## BeHSbSr (P3m1), ε_[0001] = +1.5%, uniaxial
DFT-HSE06 results
volume: 19.2 Å³/atom

## CN₃Zr₄ (P3̄m1)
r2SCAN+SOC results
volume: 12.3 Å³/atom

## CuNbO3 (C2/m), +3% biaxial strain in the (100) plane
DFT-PBEsol results
volume: 14.5 Å³/atom
measured: unstrained CuNbO3 (C2/m): volume = 13.54 Å³/atom (diffraction)

## ordered Zr₁.₅Ti₀.₅PS₂ (Pm)
HSE06+D3(BJ) results
volume: 18.9 Å³/atom

## RbS₂Sc (P6₃/mmc)
PET-OMat-S (machine-learned potential) results
volume: 24.6 Å³/atom
measured: RbS2Sc (R-3m): volume = 23.98 Å³/atom (293 K, diffraction)

## PtS₄Ti (P3̄m1)
r2SCAN+D3(BJ)-ATM results
volume: 19.4 Å³/atom

## RbKAuAs (Ama2), at 3 GPa
DFT-r2SCAN results
volume: 28.1 Å³/atom

## AlIrRuTa (Pmmm)
SOGGA results
volume: 14.6 Å³/atom

## Sr2BiH2 (I4/mmm)
SevenNet-0 (machine-learned potential) results
remark: doubtful: it relaxed to a cell whose proportions differ from the given one's by over 8%
volume: 24.1 Å³/atom

## Nb₂Ta₂Ti (C2/m)
r2SCAN+SOC results
volume: 17.8 Å³/atom

## Ga₂IrSc (Cmcm)
DFT-HSE06 results
volume: 16.9 Å³/atom

## InAl2SbAs2 (Cm)
DFT-PBEsol results
volume: 26.5 Å³/atom

## Ti5Ir (Cmmm)
MACE-MPA-0 (machine-learned potential) results
volume: 16.1 Å³/atom

## ordered In₀.₂Al₀.₈Sb₀.₂As₀.₈ (R3m)
DFT-HSE06 results
volume: 25.2 Å³/atom

## Mo₅Sc (C2/m), -1.5% biaxial strain parallel to (001)
WC results
volume: 15.7 Å³/atom

## CoGaMn₂ (F4̄3m), +3.6% biaxial strain parallel to (001)
DFT-HSE06 results
volume: 14.6 Å³/atom

## NbMoSi4C6 (P3m1)
DFT-r2SCAN results
volume: 11.4 Å³/atom

## Y2Pt3RhAl2 (P3m1)
DFT (LDA) results
volume: 17.7 Å³/atom

## As₂Cr₃O₂Sr₂ (I4̄m2), pressure: 12 GPa
MACE-MPA-0 (machine-learned potential) results
volume: 15.3 Å³/atom

## Ba₂NSbSr (P4/mmm)
DFT-HSE06 results
volume: 31.6 Å³/atom

## CMoZr (P31m)
WC results
volume: 14.0 Å³/atom

## MoNbS₄ (Pm)
r2SCAN+D3(BJ) results
volume: 18.5 Å³/atom

## Al₂Ni₃PdTi₂ (P4̄m2)
r2SCAN+rVV10 results
volume: 13.1 Å³/atom

## F₆GaInMn (P312), +3% biaxial strain parallel to (0001)
PET-OMat-S (machine-learned potential) results
volume: 17.7 Å³/atom